| formula | symmetry | functional | result | experimental value |
|---|---|---|---|---|
| YZn3 | Pnma, orthorhombic | GGA-PBE | E_f -0.38 eV/atom | formation enthalpy -160 kJ/mol, or -0.41 eV per atom (give or take 0.02, extrapolated from higher temperatures, at 298 K, from the vapour pressure of zinc) |
| cubic CdTe | F-43m, cubic | HSEsol | V/N 34.0 A^3/atom | volume 34.01 Å³/atom (diffraction) |
| BeMnO3 | Fddd, orthorhombic | r2SCAN+U | highest magnetic moment on any atom 2.52 μB; net magnetization 0.00 T; energetic preference for ferromagnetism over the lowest-lying alternative ordering -18 meV per magnetic atom | - |
| Gd2FeCoI | P63/mmc, hexagonal | r²SCAN | highest magnetic moment on any atom 7.32 μB; net magnetization 1.13 T; absolute spin polarisation at the Fermi level 34 %; energetic preference for ferromagnetism over the lowest-lying alternative ordering -114 meV per magnetic atom | - |
| Sr2ZnAs2 | Cmc21 | HSE | E_f -1.08 eV/atom | - |
| NaScV3O5 | P2/m, monoclinic | r2SCAN+U | E_f -2.54 eV/atom | - |
| Mn10Fe10B19 | P1, triclinic | r²SCAN | V/N 8.4 A^3/atom | - |
| Rb4Fe3Cl12 | I4/mmm | HSE | calculated smallest direct gap 1.96 eV; crystallographic density D_x 2.99 g/cm³ | - |